Computed values

## CaCu5-type LaCo5 (P6/mmm), +0.5% uniaxial strain along [1-100]
MACE-MPA-0 (machine-learned potential) results
mean atomic volume: 14.6 Å3/atom
experimental value: unstrained LaCo5 (P6/mmm): volume 14.96 Å³/atom (diffraction)

## Cd3BN3 (#123), +2% uniaxial strain along [100]
SevenNet-l3i5 (machine-learned potential) results
mean atomic volume: 14.2 Å3/atom